Compound & Symmetry & Case & Theory & Remark & Result & measured \\
\hline
La₂Zn₆PbSi₃ & P-6m2, hexagonal & - & r2SCAN & - & mass density 6.792 g/cc; ⟨d_NN⟩ 2.693 Å; a-axis length 5.691 Å; lattice parameter c 8.382 Å; mean bond length at the Si site for 6-fold coordination 2.615 Å; mean bond length at the Pb site for 6-fold coordination 2.813 Å & - \\
E-phase TiNiSi(001) surface & - & film thickness 14.1 Å & PBE & - & work function 3.9 eV & - \\
ZrTiN & Cmmm, orthorhombic & - & PBE & - & a-axis length 7.029 Å; b-axis lattice constant 7.677 Å; lattice parameter c 3.175 Å & - \\
ordered AlP₀.₅As₀.₂₅Sb₀.₂₅ & R3m, rhombohedral & neutral point defect P_Al (next to 1 As and 3 Sb), 32-atom cell, chemical potentials of the pure elements & PET-MAD-S 1.6 (machine-learned potential) & - & E_f 1.7 eV & - \\
TiO2 & - & (110) film, about 8 Å thick & PBE & - & computed VBM–CBM gap 2.6 eV & - \\
In₃PAsSb(100) surface & Imm2, orthorhombic & film thickness 4.4 Å & r2SCAN & - & E_surf 0.4 J/m² & - \\
ZrN & P6₃/mmc, hexagonal & - & LDA & - & mean density of states in a window of roughly ±0.2 eV centred on E_F 0.369 states/eV per atom & - \\
AgCu₂Sn(001) surface & Cmcm, orthorhombic & film thickness 6.6 Å & PBEsol & - & ⟨d_NN⟩ 2.681 Å; geometric slab thickness excluding atomic radii 4.732 Å; closest atom–atom distance 2.604 Å & - \\
Ga₆Al₂In₄As₃Sb₉ & Cm, monoclinic & - & PBEsol & - & V/N 29 Å3/atom & - \\
TiVO₄ & Cmmm, orthorhombic & - & WC & - & mean density of states in a window of roughly ±0.4 eV centred on E_F 0.421 states/eV per atom; spin polarization ratio near the Fermi energy 91.67 %; maximum spin magnetic moment on a single atom 0.903 μ_B & - \\
hcp Mg & - & - & PBE & doubtful & mean density of states in a window of roughly ±0.4 eV centred on E_F 0.373 states/eV per atom & - \\
ordered In₀.₅Ga₀.₅S & P-3m1, trigonal & sheet, 2 ML & r2SCAN+rVV10 & - & electron affinity 4.5 eV & - \\
ordered PbZr₀.₅Ti₀.₅O₃ & Pmm2, orthorhombic & - & HSEsol & - & computed largest energy gap near the Fermi level 3.338 eV; computed occupied-unoccupied gap 3.338 eV & - \\
MnAs(001) surface & Pnma, orthorhombic & film thickness 11.9 Å & PBEsol & - & spin polarization ratio near the Fermi energy -29.48 %; maximum spin magnetic moment on a single atom 2.682 μ_B & - \\
MgGeO₃ & C2/m, monoclinic & - & PBEsol & - & V/N 10 Å3/atom & MgGeO3 (C2/c): volume = 10.88 Å³/atom (293 K, diffraction) \\
Ru₂Fe₄Co₅Ni & I4/mmm, tetragonal & - & PET-OMat-S (machine-learned potential) & - & Voigt–Reuss–Hill shear modulus 65.10 GPa; E_VRH 173.1 GPa; ω_max(Γ) of the simulation cell 286.6 cm-1; isotropic Poisson ratio (VRH) 0.329; longitudinal sound velocity v_l (polycrystalline) 5.251 km s⁻¹; v_t (polycrystal) 2.650 km s⁻¹ & - \\
L21 MnNi₂Al(110) surface & - & film thickness 6.1 Å & LDA & - & work function 4.8 eV & - \\
Mn₂Sb(100) surface & P4/nmm, tetragonal & film thickness 3.9 Å & LDA & not the ground state & magnetization M 2.2 μB/atom & - \\
SrHfTa₂O₈ & Cm, monoclinic & - & SevenNet-0+D3(BJ) (machine-learned potential) & - & ΔE_f -3.1 eV atom⁻¹ & - \\
ZrPtGe(110) surface & F-43m, cubic & film thickness 4.3 Å & PET-OMat-S (machine-learned potential) & - & E_surf 1.7 J/m² & - \\
CuPt-ordered GaAs₀.₅Sb₀.₅ & - & point defect Si_As, sublattice concentration 1/7 & PBEsol & - & substitution energy E_sub 0.9 eV & - \\
Ru₂N(11-20) surface & R-3m, rhombohedral & film thickness 4.1 Å & PBEsol & - & computed VBM–CBM gap 0.0 eV & - \\
ZrHf3O8 & Pmmm & neutral Zr-on-Hf antisite (site 3 of 3), 24-atom cell, from the pure elements & SevenNet-l3i5+D3(BJ) (machine-learned potential) & - & E_f 0.8 eV & - \\
Li₂ScBiS₄ & C2/m, monoclinic & - & PBEsol & - & V/N 19 Å3/atom & - \\
ordered GaP₀.₄As₀.₆ & R3m, rhombohedral & point defect N_P (site 2 of 2), sublattice concentration 1/8 & LDA & doubtful: it includes the strain energy of another functional's geometry & substitution energy E_sub 0.9 eV & - \\
RuTe2 & Pa-3 & - & WC & - & V/N 22 Å3/atom & volume = 21.75 Å³/atom (diffraction) \\
costibite CoSbS & Pmn2₁, orthorhombic & point defect Ga_Co, sublattice concentration 1/8 & PBE & doubtful: the average over energy may be far from the value at the Fermi level itself, and can even change the other way & mean density of states in a window of roughly ±0.4 eV centred on E_F 0.307 states/eV per atom & - \\
Hf₂InC MAX phase & - & - & PBE & - & mean density of states in a window of roughly ±0.4 eV centred on E_F 0.267 states/eV per atom & - \\
HfZrSe2Te2 & Pm & sheet, 2 layers & PBE+D3(BJ) & - & energy of cleavage 0.5 J/m² & - \\
ZrGeTe & P4/nmm & (100) surface, 3.8 Å film & HSE06+D3(BJ) & - & work function 4.4 eV & - \\
BaCl₂ & - & (10-10) film, ~14 Å thick, outermost Cl replaced by Br & HSE06@PBE & - & electron affinity 2.1 eV & - \\
Ge4NF4Cl & Cm & - & HSE06@PBE & - & computed VBM–CBM gap 3.6 eV & - \\